Within MACE-MPA-0 (machine-learned potential), TiPt3 (space group #139) is found to have a volume of 15.4 Å³/atom. In experiments on TiPt3 (P-3m1), the volume is 14.61 Å³/atom (diffraction).
Within DFT (LDA), Cd2B (space group #164) is found to have a lowest optical phonon at the zone centre (negative if imaginary) of 28.82 cm⁻¹.
Within DFT (r2SCAN), rock-salt HfN (space group Fm-3m) (+1.8% shear strain between [110] and [001]) is found to have a lowest optical phonon at the zone centre (negative if imaginary) of 489.7 cm⁻¹, an electron-phonon coupling constant λ of 0.952 and an electrons' mean free path at 300 K of 4.366 nm.
Within DFT (LDA), Zr8Pd (space group #139) (remark: doubtful: it includes the strain energy of another functional's geometry) is found to have a formation energy of -0.09 eV/atom.
AgBPbO4 (space group #82) was studied in MACE-MPA-0 (machine-learned potential), where its lowest optical phonon at the zone centre (negative if imaginary) equals 54.48 cm⁻¹.
Within hybrid DFT (HSE06), Ba2YAlO5 (space group #74) (at the lattice parameters of Ba2InAlO5) is found to have a calculated smallest direct gap of 4.619 eV.
K2SbBr5 (space group #5) was studied in DFT (PBEsol), where its lowest optical phonon at the zone centre (negative if imaginary) equals 11.24 cm⁻¹, its mean electronic relative permittivity equals 3.360 and its long-wavelength refractive index (mean over directions) equals 1.833.
Within WC, Tl2PtBr4Cl2 (space group I4/mmm) is found to have a calculated band gap of 0.74 eV.
YRu2GeSi (space group #42) was studied in HISS+SOC, where its volume equals 16.8 Å³/atom.
Within SCAN, AlVCl6 (space group R-3) (remark: doubtful: it includes the strain energy of another functional's geometry) is found to have a formation energy of -1.61 eV/atom.
Within DFT (r2SCAN), Cu2SnTe3 (space group #44) (biaxial ε∥ = -1.6%, (001) plane) is found to have a lowest optical phonon at the zone centre (negative if imaginary) of 47.00 cm⁻¹.
Within rMS-RPBEl, L12 AlCu3 (space group Pm-3m) (at 3 GPa) is found to have a volume of 12.0 Å³/atom.
Within TASK, Rh2IrSb (space group #139) (at the lattice parameters of Rh2CoSb) is found to have a density of states within about 0.2 eV of the Fermi level of 1.302 states/eV per atom and a mean Fermi velocity of 2.419 10⁵ m/s.
Within DFT (r2SCAN), Ta2Pb2CGe3 (space group #25) is found to have a formation energy of 0.59 eV/atom.
Within DFT (r2SCAN), CaNi3Zn2 (space group #191) is found to have a resistivity times mean free path, ρλ (along c) of 6.710 10⁻¹⁶ Ω m².
Within PET-MAD-S 1.6+D3(BJ) (machine-learned potential), LiHfIrSi (space group #216) is found to have a lowest optical phonon at the zone centre (negative if imaginary) of 164.7 cm⁻¹, a mean lattice thermal conductivity at 300 K of 5.767 W/(m K) and a mean lattice thermal conductivity at 300 K with a single isotope of each element of 5.837 W/(m K).
Within r²SCAN+D3(BJ), NbZrS3Te (space group #156) is found to have a bulk modulus of 39 GPa.
γ-germanium(IV) nitride (space group #227) (at p = 5 GPa) was studied in DFT (r2SCAN), where its lattice constant a equals 8.163 Å, its density equals 6.691 g/cm³, its mean distance to the nearest neighbour equals 1.908 Å, its shortest distance from Ge to its first shell of neighbours equals 1.880 Å, its longest distance from Ge to its first shell of neighbours equals 1.978 Å and its change in volume equals -1.915 %. Measurements on Ge3N4 (Fd-3m) at ambient pressure find a = 8.213 Å (powder, X-ray diffraction). Measurements on Ge3N4 (γ, spinel, Fd-3m) at ambient pressure find a density of 6.57 g/cm³.
YZrCu2 (space group #225) was studied in HISS, where its calculated band gap equals 0.00 eV.
Mn2FeNi (space group #25) (at p = 4 GPa) was studied in r²SCAN+SOC, where its density of states within about 0.2 eV of the Fermi level equals 1.055 states/eV per atom.
InGaAs2O8 (space group #71) was studied in hybrid DFT (HSE06), where its highest zone-centre vibration of the computed cell equals 841.1 cm⁻¹ and its energy of mixing from GaAsO4 and InAsO4 in the Cmmm structure equals 22.32 meV/atom.
Within DFT (r2SCAN), InGaF6 (space group R-3) is found to have a lattice constant a of 5.103 Å, a lattice constant c of 13.82 Å, a density of 4.773 g/cm³ and a mean distance to the nearest neighbour of 1.913 Å.
Within SevenNet-l3i5 (machine-learned potential), YLaNi4Ga2 (space group #187) is found to have an elastic constant C44 of 25.58 GPa, a Poisson's ratio (Hill average) of 0.354, a longitudinal speed of sound in a polycrystal of 4.426 km/s, a transverse speed of sound in a polycrystal of 2.106 km/s and an elastic Debye temperature of 271.8 K.
Within DFT (PBEsol), Sr2AlO3H (space group I4mm) (+3% biaxial strain in the (110) plane, other dimensions held) is found to have a mean in-plane stress, positive in tension of 6.460 GPa.
Within PET-OMAD-S (machine-learned potential), TiTaSi (space group #139) is found to have a volume of 16.3 Å³/atom.
Sc4As3S (space group #65) (biaxial ε∥ = +1%, (001) plane) was studied in DFT (PBEsol) (remark: without LO-TO splitting), where its highest zone-center phonon frequency equals 281 cm-1.
Within DFT (r2SCAN), MgPbPAs (space group #24) is found to have a formation energy of -0.25 eV/atom.
Within MACE-MPA-0 (machine-learned potential), PtPdCuSn (space group #119) is found to have a lowest optical phonon at the zone centre (negative if imaginary) of 75.35 cm⁻¹.
Within DFT (PBEsol), Ta2WNb2C5 (space group #156) is found to have an elastic constant C33 of 795.0 GPa, an elastic constant C44 of 96.89 GPa, a Poisson's ratio (Hill average) of 0.293, a longitudinal speed of sound in a polycrystal of 6.624 km/s, a transverse speed of sound in a polycrystal of 3.581 km/s and an elastic Debye temperature of 533.6 K.
FeGa2Te4 (space group P-42m) was studied in hybrid DFT (HSE06) (remark: not the ground state; without LO-TO splitting), where its highest zone-center phonon frequency equals 232 cm-1.
La2NiRhGe6 (space group #38) was studied in GAM, where its formation energy equals -0.50 eV/atom.
BeMg2ZnSeTe3 (space group #38) was studied in DFT (r2SCAN), where its calculated band gap equals 1.79 eV.